{"compound": "cubic zirconium tungstate", "space_group": "P213", "method": "r²SCAN+rVV10", "average volume per atom [Å³ per atom]": 18, "measured": "volume 17.44 Å³/atom (diffraction)"}